PET-OMAD-S (machine-learned potential) run on rock-salt ScSb (Fm-3m) finished: E_form = -0.99 eV atom⁻¹ [experiment: formation enthalpy -224 kJ/mol (298 K, direct synthesis calorimetry)]
r2SCAN run on Ge₂Si (#6) finished: calculated direct band gap = 0.835 eV
LDA run on MnCo₃PbSi₃ (#146) finished: net magnetic moment μ = 0.24 μB/atom
LDA run on fct FePt, pressure: 10 GPa finished: net magnetic moment μ = 1.55 μB/atom [experiment: FePt (P4/mmm) at ambient pressure: net moment 1.7 μB/atom]
PBE run on ZrRuN2 (R-3m), +2% biaxial strain in the (0001) plane, other dimensions held finished: lowest optical-branch frequency at the BZ center (negative for an imaginary mode) = 90.34 cm-1
PET-OMat-S (machine-learned potential) run on GaAlPSb (#160) (remark: doubtful: it includes the strain energy of another functional's geometry) finished: E_form = -0.22 eV atom⁻¹
PBEsol run on Co2PtNi (C2/m), +1.2% biaxial strain in the (001) plane finished: distance from Co to its farthest first-shell neighbor = 2.624 Å, out-of-plane strain ε⊥ for the (001) orientation = -1.192 %
PBE run on ReSSe, freestanding sheet (remark: without LO-TO splitting) finished: ω_max(Γ) = 365 cm-1
HSE06@PBE run on LiBS₂ (#122) finished: calculated band gap Eg = 3.40 eV
PBE run on WMoO₆, freestanding sheet, uniaxially strained by +1.5% along a shortest lattice vector finished: directional harmonic mean hole mass ⟨1/mh*⟩⁻¹ = 1.223 m₀, E_strained − E_unstrained = 1.634 meV/atom, 2D uniaxial stress σ (positive in tension) = 2.417 N/m
SevenNet-l3i5 (machine-learned potential) run on Hf2V3N5 (R-3m), +1.6% biaxial strain in the (0001) plane finished: cell volume per atom = 10.0 A^3/atom
r2SCAN run on kesterite Ag₂ZnSiSe₄ finished: C33 = 66.16 GPa, C44 = 17.85 GPa, VRH Poisson's ratio = 0.373, longitudinal sound velocity vl (polycrystalline) = 3.837 km s⁻¹, speed of sound (shear waves, polycrystal) = 1.725 km s⁻¹, θD from the mean sound velocity = 200.4 K
PBE run on ScBi₂TiO₆ (#146), -4.5% (0001) biaxial strain finished: cell length a = 5.545 Å, length of lattice vector c = 14.80 Å, crystal density = 7.670 g cm⁻³, mean NN distance = 2.084 Å, minimum distance from Bi to its nearest neighbors = 2.379 Å, distance from Bi to its farthest first-shell neighbor = 2.513 Å
r2SCAN run on ScGe₂SbSe₅ (#156) finished: calculated band gap Eg = 0.71 eV
GW (G0W0@PBEsol) run on RbKH4N2 (Pm) finished: calculated direct band gap = 4.574 eV
r2SCAN run on GeSb₂STe₃, freestanding sheet (remark: doubtful) finished: ionisation energy = 4.50 eV
PET-OMAD-S (machine-learned potential) run on W2MoSi6 (Fmmm), -0.8% uniaxial strain along [010] finished: cell volume per atom = 13.3 A^3/atom
LDA+U run on GeCrTe₃ (#148) finished: net magnetic moment μ = 0.60 μB/atom [experiment: saturation moment per atom 0.6 μB (layered van der Waals honeycomb, single crystal, 2 K, isothermal magnetization)]
PBEsol run on BaPbHf2O6 (P4/mmm), -2.4% biaxial strain in the (001) plane, other dimensions held finished: average electron effective mass = 0.63 m₀
HSE06 run on 1T-SnSSe, -0.5% (0001) biaxial strain finished: calculated direct band gap = 1.983 eV
LDA run on FeSi (#194) (remark: doubtful: it includes the strain energy of another functional's geometry) finished: E_form = 0.32 eV atom⁻¹ [experiment: FeSi (P213): formation enthalpy -19 kcal/mol (298 K)]
PBEsol run on MgSnN₂ (#156) (remark: without LO-TO splitting) finished: ω_max(Γ) = 662 cm-1
PBE run on hcp Ag (#194) finished: K0 = 90 GPa [experiment: Ag (Fm-3m): bulk modulus 103.6 GPa]
PBEsol run on ZrSe₃, freestanding sheet, isotropic in-plane strain of -0.8% finished: E_strained − E_unstrained = 1.354 meV/atom, mean normal membrane stress (tension positive) = -0.967 N/m